Calculated properties

We ran r2SCAN+U on forsterite (Mg₂SiO₄) and found that its cell volume per atom is 10.3 Å³ per atom. In the lab, it shows a volume of 10.37 Å³/atom (295 K, diffraction). We ran r2SCAN+rVV10 on La₄Ru₂I (R3̄m) and found that its cell volume per atom is 31.2 Å³ per atom. When VMo4Ge3 (I4/mcm) is calculated with r²SCAN, the cell volume per atom is 14.7 Å³ per atom. When Hf₂AuSb₃ (P4̄m2) is calculated with r²SCAN, the cell volume per atom is 22.7 Å³ per atom. We ran r2SCAN+rVV10 on Ti7Sn4 (C2/m) and found that its cell volume per atom is 18.9 Å³ per atom. We ran r2SCAN+rVV10 on Ca₄HfN₄ (P1̄) and found that its cell volume per atom is 16.6 Å³ per atom. We ran r2SCAN+rVV10 on α-GaPO4 (P3121) and found that its cell volume per atom is 12.4 Å³ per atom. Measurements on it find a volume of 12.60 Å³/atom (173 K, diffraction). When α-Zr₂N₂S is calculated with r²SCAN, the cell volume per atom is 14.6 Å³ per atom. Experiment gives Zr2N2S (P-3m1) a volume of 14.43 Å³/atom (diffraction). We ran PBE0 on CrZr8Si7O32 (I-4) and found that its cell volume per atom is 9.8 Å³ per atom. We ran r2SCAN+rVV10 on Mg2ZnAs2 (Ibca) and found that its cell volume per atom is 22.1 Å³ per atom. We ran r2SCAN+U on Cu₈MgMn₇O₁₆ (P1̄) and found that its cell volume per atom is 11.4 Å³ per atom. When BaSb₂ (P2₁/m) is calculated with r2SCAN+rVV10, the cell volume per atom is 35.4 Å³ per atom. We ran r2SCANh on InGa₂₈Al₃O₄₈ (P1) and found that its cell volume per atom is 10.4 Å³ per atom. We ran HSE on Rb₂TeO₃ (P3̄) and found that its cell volume per atom is 23.5 Å³ per atom. In experiments on Rb2TeO3 (C2/m), the volume is 22.73 Å³/atom (diffraction). We ran r2SCAN+rVV10 on Ti₅Sn₃ (Pnma) (no spin) and found that its cell volume per atom is 18.9 Å³ per atom. When Ti5Sn3 (P63/mcm) is measured, the volume is 19.13 Å³/atom (diffraction). We ran r²SCAN on Hf₆Fe₁₆Si₇ (Cm) (no spin) and found that its cell volume per atom is 12.5 Å³ per atom. When WRu₆Ga₅ (Cmmm) is calculated with r²SCAN, the cell volume per atom is 13.7 Å³ per atom. We ran r²SCAN on Mg₃(PO₄)₂-III and found that its cell volume per atom is 10.9 Å³ per atom. Experimentally, Mg3(PO4)2 (P21/c) has a volume of 12.18 Å³/atom (diffraction). We ran r²SCAN on spinel HgCr₂S₄ and found that its cell volume per atom is 19.5 Å³ per atom. When Li₂GeTe₃ (C2/m) is calculated with r2SCAN+rVV10, the cell volume per atom is 24.6 Å³ per atom. We ran HSE on breyite (CaSiO₃) (P1̄) and found that its cell volume per atom is 12.7 Å³ per atom. Measurements on it find a volume of 13.36 Å³/atom (diffraction). We ran r²SCAN on SrRh₄As₂ (P4₂/mnm) and found that its cell volume per atom is 16.8 Å³ per atom. We ran r²SCAN on Na₄TaN₃ (Ibca) and found that its cell volume per atom is 14.7 Å³ per atom. When Ba₇Sr₈MoO₁₆ (C2/m) is calculated with r²SCAN, the cell volume per atom is 18.7 Å³ per atom. When BaSrZnTeO₆ (F4̄3m) is calculated with r²SCAN, the cell volume per atom is 13.0 Å³ per atom. We ran r2SCAN+rVV10 on rhombohedral K₂Sn₂O₃ and found that its cell volume per atom is 20.7 Å³ per atom. Experimentally, it has a volume of 21.28 Å³/atom (diffraction). When LiNi2O4 (Imma) is calculated with r2SCAN+U, the cell volume per atom is 9.2 Å³ per atom. We ran r²SCAN on CaCuAs₂O₇ (P2₁/c) and found that its cell volume per atom is 12.8 Å³ per atom. In experiments on CaCuAs2O7 (P21/c), the volume is 12.97 Å³/atom (diffraction). We ran r2SCAN+rVV10 on Ti₃Hg₃O (Fd3̄m) and found that its cell volume per atom is 16.6 Å³ per atom. We ran r2SCAN+rVV10 on RhCd₈In₁₅Ge₈As₃₂ (P1) and found that its cell volume per atom is 26.3 Å³ per atom. When Cu₂GaAlS₄ (I4̄) is calculated with r²SCAN, the cell volume per atom is 18.4 Å³ per atom. We ran r²SCAN on GaSnO3 (P-31m) and found that its cell volume per atom is 14.7 Å³ per atom.